Calculated properties

We ran r2SCAN on RhLaSbO (P4/nmm, #129) and found that its E_form is -2.05 eV/atom.

When NbN (Fm-3m) is calculated with r2SCAN, the volume per atom is 10.7 Å^3/atom. As measured, it has a volume of 10.57 Å³/atom (diffraction).

We ran r2SCAN on NbO₅P (P4/n, #85) and found that its maximum directional lattice thermal conductivity at 600 K from the Boltzmann transport equation with r2SCAN is 5.31 W/(m K), its phonon mean free path at 50% cumulative lattice thermal conductivity at 600 K (BTE, r2SCAN) is 8.7 nm, its average LTC at 600 K excluding isotope scattering, from r2SCAN Boltzmann transport calculations is 4.72 W/(m K) and its 4-phonon to total scattering rate ratio for heat-carrying modes (phonon BTE, r2SCAN, 600 K) is 23 %.

We ran PBEsol on Sc₂BC₂ (I4/mmm, #139) and found that its 300 K nanowire resistivity for a square cross section 8 nm on a side is 17.3 uOhm cm and its density × phonon-limited electrical resistivity at 300 K is 62.0 μΩ cm g/cm³.

When InBO₂ (P6₃/m, #176) is calculated with r2SCAN, the magnetic moment per atom is 0.00 μB per atom.

We ran r²SCAN+rVV10 on NaAs₄O₆Br (P6/mmm, #191) and found that its E_form is -1.36 eV/atom.

When Bi₆SrTe (P4/mmm, #123) is calculated with r2SCAN, the smallest principal plasma frequency ħω_p is 3.83 eV, the flat-surface solar absorptance is 11 %, the plasmonic figure of merit −ε′/ε″ at 633 nm is 3.17, the 633 nm reflectivity is 89 % and the visible light transmission (VLT) at 10 nm film thickness is 40 %.

We ran r2SCAN on SnBeAc₂O₆ (R3̄, #148) and found that its density is 9.13 g cm⁻³, its energy relative to competing phases is 138 meV atom⁻¹ and its cohesive energy is 5.99 eV/atom.